## MnP-type zirconium monotelluride, at a pressure of 2 GPa
r²SCAN results
computed band gap Eg: 0.00 eV

## Be2SnGePAs3 in P1, No. 1, at a pressure of 1.5 GPa
r²SCAN results
computed band gap Eg: 0.92 eV

## C26H16S2 in P2/c
SCC-DFTB+LJ (tight binding) results
computed band gap Eg: 2.60 eV

## SrMg2Cu2 in I4/mmm, No. 139
HISS results
computed band gap Eg: 0.00 eV

## Swarts reagent in P63/mmc, No. 194
HSE03 results
computed band gap Eg: 5.18 eV
lab value: SbF3 (Ama2): optical gap 4.3 eV (UV-vis-NIR absorption edge)

## MgZn2SeTe2 in P3m1
HSE06 results
computed band gap Eg: 1.55 eV

## MnGa2S2Se2 in P1, No. 1
GW (G0W0@r²SCAN) results
computed band gap Eg: 3.02 eV

## Ni4Au2CuAgPb8 in C2/m, No. 12
HSE06 results
computed band gap Eg: 0.00 eV

## Sn3Si5C6Ge2 in P3m1, No. 156, biaxial ε∥ = +1.6%, (0001) plane
r²SCAN results
computed band gap Eg: 0.00 eV

## Te2I in C2/m
LDA results
computed band gap Eg: 0.23 eV
lab value: Te2I (phase not stated): band gap 0.69 eV (single crystal, thermal gap from conductivity, electrical conductivity vs temperature)

## Ir3Pd2Cu in P-3m1, No. 164, at a pressure of 3 GPa
PBEsol+DMFT results
computed band gap Eg: 0.00 eV

## TaMnCu6 in P4/mmm, No. 123
HSE06 results
computed band gap Eg: 0.00 eV

## Ag2CdSnS4 in Ama2, No. 40
GW (G0W0@HSE06) results
computed band gap Eg: 1.17 eV

## BaCa2CdSi2O8 in P-3m1
HSE06 results
computed band gap Eg: 5.69 eV

## Ta3Nb2CN4 in P3m1
HSE06 results
computed band gap Eg: 0.00 eV

## Mo2S2SeTe, sheet, under an in-plane biaxial strain of +2.4%
HSE06 results
computed band gap Eg: 1.57 eV

## chalcopyrite MgSiP2 in I-42d, +1% uniaxial strain along [100], other dimensions held
WC results
computed band gap Eg: 1.22 eV
lab value: unstrained MgSiP2 (I-42d): band gap 2.2 eV

## Hg2BeSTe2 in I-4m2, No. 119
LDA results
remark: doubtful: the gap is so narrow that the bands may be crossed or inverted
computed band gap Eg: 0.10 eV

## Cd5HgS5Te in P3m1, No. 156, at a pressure of 8 GPa
rev-vdW-DF2 results
computed band gap Eg: 0.00 eV

## NbGeAs in P4/nmm, No. 129
HSE06 results
computed band gap Eg: 0.00 eV

## Pt4S5Te3 in Pm, No. 6, applied [100]–[010] shear of +3%
MS0 results
computed band gap Eg: 0.00 eV

## Pt2GeSn in Pmma
HSE12 results
computed band gap Eg: 0.00 eV

## Y2CrPt3Si4 in P-4m2, No. 115
PBEsol+DMFT results
computed band gap Eg: 0.00 eV

## LaInAl2O6 in R32, No. 155
r²SCAN0 results
computed band gap Eg: 4.61 eV